DFT results

When CdSnSe2 (space group #187) is calculated with rVV10, the near-Fermi-level density of states (DOS, window half-width ≈ 0.2 eV) is 0.354 states/eV per atom. We ran PBE on NbAs (space group #109) and found that its Voigt–Reuss–Hill shear modulus is 83.15 GPa, its E_VRH is 213.2 GPa, its elastic constant C11 is 269.4 GPa, its elastic constant C12 is 141.3 GPa, its elastic constant C13 is 112.0 GPa and its elastic constant C33 is 215.4 GPa. When Li2TaNbO6 (space group P4/m) is calculated with HSE06, the calculated minimum vertical band gap is 3.658 eV. When Zr2GeSiSe8 (space group Pmmm) is calculated with PBEsol, the theoretical density is 5.225 g/cm³, the ⟨d_NN⟩ is 2.532 Å, the length of lattice vector a is 3.689 Å, the unit-cell parameter b is 8.789 Å, the lattice parameter c is 8.968 Å and the mean distance between the Se site and its first-shell neighbors is 2.588 Å. We ran SCAN on FeNiB (space group Fmmm) and found that its magnetic moment is 0.84 μ_B/atom. When Sn3GeSi2N8 (space group Pm) (-0.8% biaxial strain in the (010) plane) is calculated with PBE+D3(BJ) (remark: doubtful), the direction-averaged hole mass m_h (harmonic mean) is 2.087 m₀. When CoFe (space group #221) (+2% uniaxial strain along [111], other dimensions held) is calculated with WC, the near-Fermi-level density of states (DOS, window half-width ≈ 0.2 eV) is 0.741 states/eV per atom, the spin polarisation in the vicinity of the Fermi level is -61.75 % and the largest local magnetic moment (spin contribution) is 2.743 μ_B. When unstrained CoFe (Pm-3m) is measured, the ordered moment is 2.9 μB (for Fe). We ran r2SCAN+rVV10 on Cs2Te (space group #194) and found that its V/N is 47.2 Å³ per atom. When Y2TaNbO8 (space group C222) (at 1.5 GPa) is calculated with PBE, the length of lattice vector a is 5.674 Å, the unit-cell parameter b is 11.05 Å, the lattice parameter c is 5.673 Å, the theoretical density is 5.411 g/cm³, the ⟨d_NN⟩ is 2.021 Å and the shortest O nearest-neighbour distance is 1.968 Å. When chalcopyrite LiGaTe2 is calculated with PBEsol, the V/N is 29.4 Å³ per atom. When SnSrRu2O6 (space group #44) is calculated with PW91, the near-Fermi-level density of states (DOS, window half-width ≈ 0.2 eV) is 0.595 states/eV per atom, the spin polarisation in the vicinity of the Fermi level is -36.49 % and the largest local magnetic moment (spin contribution) is 0.826 μ_B. When HfSiO4 (space group #69) is calculated with MACE-MPA-0 (machine-learned potential), the formation energy from the elements is -3.15 eV per atom. Measurements on HfSiO4 (I41/amd) find a formation enthalpy of -2050 kJ/mol (powder, 298 K, drop solution calorimetry). We ran r2SCAN on MoWCO (space group P3m1) and found that its near-Fermi-level density of states (DOS, window half-width ≈ 0.2 eV) is 0.362 states/eV per atom and its mean magnitude of the group velocity on the Fermi surface is 3.008 10⁵ m/s. When AgCuIn2 (space group #47) is calculated with optB86b-vdW, the near-Fermi-level density of states (DOS, window half-width ≈ 0.2 eV) is 0.304 states/eV per atom and the mean magnitude of the group velocity on the Fermi surface is 10.51 10⁵ m/s. We ran PBEsol on La2ScInO6 (space group #225) and found that its calculated electronic band gap is 2.46 eV. When Co4GeSi3 (space group #146) (at 12 GPa) is calculated with PBE, the V/N is 10.7 Å³ per atom. We ran PBEsol on Cu3Au-type Pt3In and found that its theoretical density is 18.33 g/cm³, its ⟨d_NN⟩ is 2.820 Å, its length of lattice vector a is 3.988 Å and its mean In-site bond distance (CN = 12) is 2.820 Å. As measured, it has a density of 18.33 g/cm³ (yixunite) and a = 3.988 Å (diffraction). When AlB7N8 (space group Cmm2) (-3% uniaxial strain along [001]) is calculated with HSE06@PBE, the calculated electronic band gap is 5.27 eV. When Co2GeSi (space group #11) is calculated with PBE, the formation energy from the elements is -0.35 eV per atom. When Ca2FeSbO6 (space group P21/m) (+4.5% biaxial strain in the (100) plane) is calculated with PBE (remark: not the ground state), the largest local magnetic moment (spin contribution) is 3.934 μ_B, the strain energy per atom is 33.46 meV/atom and the avg. in-plane stress (+ = tension) is 9.736 GPa. We ran revTPSS on MnAl (space group #221) (on the lattice of MnFe) and found that its near-Fermi-level density of states (DOS, window half-width ≈ 0.2 eV) is 0.937 states/eV per atom, its mean magnitude of the group velocity on the Fermi surface is 3.112 10⁵ m/s, its spin polarisation in the vicinity of the Fermi level is -83.38 % and its largest local magnetic moment (spin contribution) is 1.723 μ_B. Experimentally, unstrained MnAl (τ, P4/mmm) has an ordered moment of 1.94 μB (for Mn). When CSi2N4 (space group #11) (+1% uniaxial strain along [010]) is calculated with MACE-MPA-0 (machine-learned potential), the strain energy per atom is 1.110 meV/atom and the axial stress under uniaxial loading (tensile positive) is 3.867 GPa. When PdHgPb4 (space group #97) (-2% uniaxial strain along [001]) is calculated with AM05, the V/N is 25.5 Å³ per atom. We ran PBE on Li2MnV3O8 (space group #166) (at 2 GPa) and found that its near-Fermi-level density of states (DOS, window half-width ≈ 0.4 eV) is 0.542 states/eV per atom, its spin polarisation in the vicinity of the Fermi level is 59.76 % and its enthalpy relative to the R3m phase is -5.42 meV/atom.